DFT results

crystal & space group & system & method & volume per atom [Å3/atom] & expt. \\
\hline
Ti2NbMg & P4/mmm & - & DFT-PBEsol & 18 & - \\
Ti4RuCu & P4/mmm, #123 & - & optPBE-vdW & 16 & - \\
Ti4ZrRh & P4/mmm, #123 & - & DFT-HSE06 & 17 & - \\
ordered HgSe0.5Te0.5 & I-42d, #122 & - & DFT-r2SCAN & 32 & - \\
TaNbMoP3 & R3 & - & r2SCAN+SOC & 15 & - \\
K2HgSnSe4 & I-42m, #121 & - & DFT-r2SCAN & 29 & volume = 28.27 Å³/atom (diffraction) \\
Cu2AlSi2 & P-3m1 & - & OFR2 & 15 & - \\
AcHgO6I & P312, #149 & -1.5% (0001) biaxial strain & SCAN+rVV10 & 15 & - \\
lead(II) telluride (PbTe) & P63/mmc, #194 & -2.4% (11-20) biaxial strain & GFN1-xTB (tight binding) & 30 & unstrained PbTe (Fm-3m): volume = 33.61 Å³/atom (298 K, diffraction) \\
Sc2AlN3 & C2/m, #12 & - & DFT-r2SCAN & 10 & - \\
GeF4 & I-43m & at 4 GPa & vdW-DF-cx & 14 & GeF4 (I-43m) at ambient pressure: volume = 16.50 Å³/atom (diffraction) \\
Mg2Sc2Ir4B & I4/mmm & - & DFT-HSE06 & 15 & - \\
Heusler TiCu2Al & - & uniaxial [110] strain of +1.5% & DFT-HSE06 & 14 & unstrained TiCu2Al (Fm-3m): volume = 13.66 Å³/atom (diffraction) \\
BaYAgS2Se & Cmcm, #63 & - & CAM-B3LYP & 26 & - \\
KNa4F5 & R-3m & - & DFT (LDA) & 12 & - \\
ordered Hf0.5Ti0.5Al & P4/mmm, #123 & - & MS-PBEl & 17 & - \\
insoluble anhydrite (calcium sulphate) & - & uniaxial [100] strain of +1.6% & PET-OMat-S (machine-learned potential) & 13 & unstrained CaSO4 (Cmcm): volume = 12.76 Å³/atom (diffraction) \\
Sr2Zn3Al5 & P-4m2, #115 & - & DFT-r2SCAN & 21 & - \\
Lu2BiSbO6 & R3, #146 & - & DFT-r2SCAN & 17 & - \\
InGaPAs & P3m1, #156 & -0.8% (10-10) biaxial strain & PET-OMAD-S (machine-learned potential) & 24 & - \\
Ta2TiAl9 & Fmmm, #69 & - & optB88-vdW & 16 & - \\
La3YGePTe2 & Pm & - & DFT-r2SCAN & 31 & - \\
Ba6Bi3IBr2 & C2/m & - & SevenNet-l3i5 (machine-learned potential) & 44 & - \\
LuCuOS & Cmme, #67 & - & DFT-PBEsol & 15 & - \\